Calculated properties

Crystal, Space group, System, observed, Functional, Remark, Result
FeSc2SnO6, P1, T = 300 K, -, r²SCAN+U, -, third- to second-order force ratio F3/F2 in percent at classical thermal displacements 16; Γ_4ph as a percentage of Γ_total for heat-carrying phonons 4; percentage of κ_lat carried by phonon coherences 4
KHg(CN)2I, Cmcm, -, -, r²SCAN+rVV10 and r²SCAN, -, frequency of the strongest IR mode 145 cm-1; IR intensity of the most intense mode 81.5 km/mol; total IR intensity 527 km/mol; largest ωLO among the polar modes 2238 cm-1
Sc6NiTe2, P-62m, -, "band gap = 0 eV (a metal, no gap)", r2SCAN, -, computed band gap including spin-orbit coupling 0.00 eV
Cd2P3I, C2/c, n-type conduction, -, r²SCAN+SOC, -, Seebeck coefficient α for a doping density of 1e+18/cm³ at 600 K -497 μV/K; Seebeck coefficient α for a doping density of 1e+19/cm³ at 600 K -302 μV/K; Seebeck coefficient α for a doping density of 1e+20/cm³ at 600 K -136 μV/K; Seebeck coefficient α for a doping density of 1e+21/cm³ at 600 K -74 μV/K
kyanite (Al2SiO5), P-1, holes, -, HSE06+SOC, -, peak relaxation-time-normalized power factor at 300 K 12 ×10¹⁰ W/(m K² s); peak relaxation-time-normalized power factor at 600 K 19 ×10¹⁰ W/(m K² s); peak relaxation-time-normalized power factor at 900 K 22 ×10¹⁰ W/(m K² s)
Ge2O3(SO4), Pmn2_1, -, -, r²SCAN and r²SCAN+rVV10, signs depend on the cell's orientation, lattice-mediated part of the Pockels coefficient r33 2.46 pm/V; lattice-mediated part of the Pockels coefficient r23 -1.43 pm/V; lattice-mediated part of the Pockels coefficient r51 0.65 pm/V; lattice-mediated part of the Pockels coefficient r42 -0.13 pm/V; lattice-mediated part of the Pockels coefficient r13 0.40 pm/V
2H-CrSe2, -, T = 600 K, -, r²SCAN+rVV10, -, phonon thermal conductivity 13 W/m-K; isotopically pure lattice thermal conductivity 14 W/m-K; lattice thermal conductivity κL for 100 nm grains 8.1 W/m-K; lattice thermal diffusivity 6.7 mm²/s; volumetric heat capacity at constant volume 2.01 MJ/(m³ K); heat-capacity-weighted anharmonic linewidth-to-frequency ratio in percent 1.7
rock-salt LaSb, Fm-3m, -, Debye temperature = 211 K, r²SCAN+rVV10, -, phonon band centre 104 cm-1; Debye temperature from the first moment of the phonon density of states 200 K; maximum phonon gap 0 cm-1; zero-point vibrational energy (ZPVE) 19.4 meV/atom; cV(298 K) 0.187 kJ/(kg K)